First-principles data

crystal  symmetry  system  theory  remark  result  experimental value
tetragonal Y5SiSe4  I4/m, tetragonal  (100)-oriented surface, 4.5 Å thick film  HSE06  -  average DOS within approximately ±0.2 eV of the Fermi level 0.356 states/eV per atom  -
monoclinic SbSe  C2/m, monoclinic  isolated sheet, thickness of 3 layers  r2SCAN+D3(BJ)  -  average DOS within approximately ±0.2 eV of the Fermi level 0.049 states/eV per atom  -
rhombohedral Mg3Hf2  R-3m, rhombohedral  (11-20)-oriented surface, 7.9 Å thick film  LDA  doubtful  average DOS within approximately ±0.2 eV of the Fermi level 0.909 states/eV per atom  -
tetragonal SrAg2Al2  P4/nmm, tetragonal  (110)-oriented surface, 8.8 Å thick film  GGA-PBEsol  -  average DOS within approximately ±0.2 eV of the Fermi level 0.593 states/eV per atom  -
TiPtGa  P63/mmc  -  TM  -  average DOS within approximately ±0.2 eV of the Fermi level 0.608 states/eV per atom  -
orthorhombic YNiGe2  Cmcm, orthorhombic  (001)-oriented surface, 4.1 Å thick film  HSE03  -  average DOS within approximately ±0.2 eV of the Fermi level 0.599 states/eV per atom  -
SrPdAuAs2  -  film with its surfaces parallel to the (100) planes, ≈9-Å-thick layer, indices in the ordered crystal's lattice basis  HISS+SOC  -  average DOS within approximately ±0.2 eV of the Fermi level 0.292 states/eV per atom  -
rhombohedral Mg3VRh4  R-3m, rhombohedral  (10-10)-oriented surface, 3.7 Å thick film  rev-vdW-DF2  -  average DOS within approximately ±0.2 eV of the Fermi level 0.716 states/eV per atom  -
BaAuNiSn2  -  film with its surfaces parallel to the (100) planes, film thickness ~9 Å, plane indexed on the ordered lattice, Si replacing the outermost Sn atoms  GGA-PBEsol  -  average DOS within approximately ±0.2 eV of the Fermi level 0.672 states/eV per atom  -
TiPt2Al  P4/mmm  (110) surface, 6.0 Å film  HISS+SOC  doubtful  average DOS within approximately ±0.2 eV of the Fermi level 0.371 states/eV per atom  -
Zr8Cu  I4/mmm  (100) surface, 4.7 Å film  HSE06  -  average DOS within approximately ±0.2 eV of the Fermi level 1.040 states/eV per atom  -
cubic RhAuCuZn  F-43m, cubic  (110)-oriented surface, 6.4 Å thick film  r²SCAN  -  average DOS within approximately ±0.2 eV of the Fermi level 0.445 states/eV per atom  -
rhombohedral ScFe6Ge4  R-3m, rhombohedral  (0001)-oriented surface, 6.5 Å thick film  r2SCAN+rVV10  not the ground state  average DOS within approximately ±0.2 eV of the Fermi level 0.614 states/eV per atom; spin polarization near the Fermi level -5.03 %; maximum local spin moment 2.933 μB  -
tetragonal WPd8  I4/mmm, tetragonal  (110)-oriented surface, 11.6 Å thick film  GGA-PBEsol  -  average DOS within approximately ±0.2 eV of the Fermi level 0.816 states/eV per atom  -
eta-Mn3N2  I4/mmm  -  GGA-PBEsol  not the ground state  average DOS within approximately ±0.2 eV of the Fermi level 0.709 states/eV per atom; spin polarization near the Fermi level -30.08 %; maximum local spin moment 2.446 μB  ordered moment = 3.4 μB (for Mn, 11 K, neutron powder diffraction)
CaLa2Pd  -  film with its surfaces parallel to the (100) planes, film thickness ~11 Å, plane indexed on the ordered lattice, Mg replacing the outermost Ca atoms  r²SCAN  -  average DOS within approximately ±0.2 eV of the Fermi level 1.010 states/eV per atom  -
hexagonal SrPdAs  P6_3/mmc, hexagonal  (11-20)-oriented surface, 8.5 Å thick film  GGA-PBEsol  -  average DOS within approximately ±0.2 eV of the Fermi level 0.871 states/eV per atom  -
tetragonal ScFeC2  P4/nmm, tetragonal  (100)-oriented surface, 8.3 Å thick film  GGA-PBEsol  -  average DOS within approximately ±0.2 eV of the Fermi level 0.553 states/eV per atom; spin polarization near the Fermi level -53.96 %; maximum local spin moment 1.897 μB  -
orthorhombic Ti5WGe2Si2  Cmmm, orthorhombic  -  HLE17  -  average DOS within approximately ±0.2 eV of the Fermi level 0.776 states/eV per atom  -
rhombohedral V4W  R-3m, rhombohedral  (11-20)-oriented surface, 8.5 Å thick film  GGA-PBEsol  -  average DOS within approximately ±0.2 eV of the Fermi level 1.294 states/eV per atom  -
tetragonal ZrPd5Ag2  I4/mmm, tetragonal  (100)-oriented surface, 10.1 Å thick film  GGA-PBEsol  -  average DOS within approximately ±0.2 eV of the Fermi level 0.322 states/eV per atom  -
tetragonal ZrWCoSi2  I-4m2, tetragonal  (100)-oriented surface, 3.7 Å thick film  BLYP  -  average DOS within approximately ±0.2 eV of the Fermi level 0.862 states/eV per atom; maximum local spin moment 0.001 μB  -
monoclinic HfTa2TiSe8  Cm, monoclinic  isolated sheet, thickness of 2 layers  r2SCAN+SOC  -  average DOS within approximately ±0.2 eV of the Fermi level 0.444 states/eV per atom  -
Mn2FeGe  -  film with its surfaces parallel to the (110) planes, roughly 8 angstroms thick  r²SCAN  -  average DOS within approximately ±0.2 eV of the Fermi level 0.681 states/eV per atom; spin polarization near the Fermi level 5.10 %; maximum local spin moment 3.531 μB  -